Compound; Symmetry; Case; Theory; Remark; Atomic volume [Å3/atom]; expt.
Al2HgSe2Te2; No. 5; -; PET-OMat-S (machine-learned potential); -; 30.4; -
AlZnY2; No. 225; -; PET-OMat-S (machine-learned potential); -; 23.2; -
Mo5Nb2Hf; No. 139; -; r2SCAN+SOC; -; 16.7; -
BiSeO; I4/mmm; -; SevenNet-0 (machine-learned potential); -; 21.0; -
TiAl2BaO6; No. 148; -; PBEsol; -; 13.3; -
Pb2Si3C3; No. 6; -; HSE06; -; 16.1; -
ScAgO2; P63/mmc; +0.5% biaxial strain in the (0001) plane; PBEsol; -; 13.6; -
Cs2LiGaF6; Fm-3m; -; rev-vdW-DF2; -; 15.9; Cs2LiGaF6 (P-3m1): volume = 17.20 Å³/atom (diffraction)
CoSi2; I4/mcm; at 6 GPa; HSE06; -; 11.4; CoSi2 (Fm-3m) at ambient pressure: volume = 12.87 Å³/atom (diffraction)
MnPd2In; Fm-3m; -; rMS-RPBEl; -; 16.2; -
Zn6NbZr; No. 123; -; optB86b-vdW; -; 15.7; -
ordered In0.75Al0.25P0.5As0.5; No. 156; -; CHGNet 0.3.0 (machine-learned potential); -; 26.0; -
NaCl-type BaSe; -; -; LDA; -; 34.3; volume = 35.94 Å³/atom (diffraction)
YAuF6; R-3; -; SevenNet-l3i5 (machine-learned potential); doubtful: it relaxed to a cell whose proportions differ from the given one's by over 8%; 16.1; -
AuKRbAs; No. 40; -; r2SCAN; -; 31.3; -
insoluble anhydrite (CaSO4); -; -0.8% uniaxial strain along [100]; LDA; -; 12.1; unstrained CaSO4 (Cmcm): volume = 12.72 Å³/atom (diffraction)